Calculations on monoclinic La8Mn4O17 in C2 with PBE+U yield a unit cell dimension a of 11.39 Å, a length of lattice vector b of 11.38 Å, a unit-cell edge length c of 6.988 Å and a lattice parameter β (conventional cell) of 113.9 °.
Calculations on orthorhombic La2YScO6 in Amm2 (at 5 GPa) with PBEsol yield a unit cell dimension a of 3.734 Å, a length of lattice vector b of 9.151 Å, a unit-cell edge length c of 8.344 Å, a ρ_calc of 5.914 g/cc, an average distance from each atom to its closest neighbor of 2.179 Å and a shortest La–neighbor distance in the first coordination shell of 2.334 Å.
With PBEsol, we obtain for rhombohedral Au6GaAlF12 in R-3m a unit cell dimension a of 6.455 Å, a unit-cell edge length c of 23.18 Å, a ρ_calc of 8.974 g/cc, an average distance from each atom to its closest neighbor of 2.035 Å, a shortest Ga–neighbor distance in the first coordination shell of 1.900 Å and a distance from Ga to its farthest first-shell neighbor of 1.900 Å.
Calculations on orthorhombic In2Ga3P2As3 in Imm2 with PBE yield a unit cell dimension a of 4.117 Å, a length of lattice vector b of 4.117 Å, a unit-cell edge length c of 29.24 Å, a ρ_calc of 4.862 g/cc and an average distance from each atom to its closest neighbor of 2.493 Å.
With PBEsol, we obtain for a nanosheet of Bi4SSe5 a unit cell dimension a of 4.087 Å, a length of lattice vector b of 7.077 Å, an average distance from each atom to its closest neighbor of 2.869 Å and an out-of-plane distance between the outermost atoms of 6.967 Å.
With PBE, we obtain for ZrTi3O8 in P-4m2 (-3% uniaxial strain along [001]) a unit cell dimension a of 3.895 Å, a unit-cell edge length c of 9.680 Å, a ρ_calc of 4.101 g/cc, an average distance from each atom to its closest neighbor of 1.970 Å, a shortest Zr–neighbor distance in the first coordination shell of 2.028 Å and a distance from Zr to its farthest first-shell neighbor of 2.180 Å.
With r²SCAN, we obtain for trigonal Zr8Mo4CN3 in P-3m1 (at 4 GPa) a unit cell dimension a of 3.166 Å, a unit-cell edge length c of 28.98 Å, a ρ_calc of 7.709 g/cc, an average distance from each atom to its closest neighbor of 2.432 Å, a shortest Zr–neighbor distance in the first coordination shell of 2.266 Å and a distance from Zr to its farthest first-shell neighbor of 2.279 Å.
Calculations on orthorhombic EuNi4Si2 in Pnma with PBE+U yield a unit cell dimension a of 11.41 Å, a length of lattice vector b of 3.871 Å and a unit-cell edge length c of 8.985 Å.
Calculations on RuIr in P-6m2 with PBEsol yield a unit cell dimension a of 2.705 Å, a unit-cell edge length c of 4.317 Å, a ρ_calc of 17.81 g/cc and an average distance from each atom to its closest neighbor of 2.664 Å.
Calculations on trigonal ZrSi3O8 in P3m1 with PBE yield a unit cell dimension a of 5.470 Å, a unit-cell edge length c of 9.361 Å, a ρ_calc of 2.077 g/cc and an average distance from each atom to its closest neighbor of 1.648 Å.
Calculations on hexagonal iron monogermanide in P6/mmm (no spin) with PBEsol yield a unit cell dimension a of 4.928 Å, a unit-cell edge length c of 3.867 Å, a ρ_calc of 7.868 g/cc and an average distance from each atom to its closest neighbor of 2.411 Å. As measured, FeGe (B35 (CoSn-type) kagome, above CDW transition, P6/mmm) has a = 4.983, c = 4.049 Å (single crystal, 150 K, synchrotron single-crystal XRD).
With r²SCAN, we obtain for tetragonal GeScSbSe2Te2 in I-4m2 (+1.2% uniaxial strain along [001]) a unit cell dimension a of 5.763 Å, a unit-cell edge length c of 11.95 Å, a ρ_calc of 5.462 g/cc, an average distance from each atom to its closest neighbor of 2.832 Å, a shortest Se–neighbor distance in the first coordination shell of 2.759 Å and a distance from Se to its farthest first-shell neighbor of 2.890 Å.
Calculations on orthorhombic Eu2PrZn2Al10 in Imm2 with PBE+U yield a unit cell dimension a of 4.312 Å, a length of lattice vector b of 12.88 Å and a unit-cell edge length c of 11.22 Å.
With PBE, we obtain for tetragonal Pb4SnSe5 in I4/mmm (-0.8% uniaxial strain along [001]) a unit cell dimension a of 4.380 Å, a unit-cell edge length c of 30.70 Å, a ρ_calc of 7.571 g/cc, an average distance from each atom to its closest neighbor of 3.050 Å, a shortest Se–neighbor distance in the first coordination shell of 3.013 Å and a distance from Se to its farthest first-shell neighbor of 3.114 Å.
With PBE, we obtain for rhombohedral LiSr3NbO6 in R-3c a unit cell dimension a of 9.873 Å, a unit-cell edge length c of 11.25 Å, a ρ_calc of 4.811 g/cc and an average distance from each atom to its closest neighbor of 2.167 Å.
Calculations on LaRu3Si2 in P6/mmm with PBE yield a unit cell dimension a of 5.700 Å, a unit-cell edge length c of 3.593 Å, a ρ_calc of 8.183 g/cc and an average distance from each atom to its closest neighbor of 2.579 Å. Experiment gives it a = 5.676, c = 3.558 Å (powder XRD at room temperature).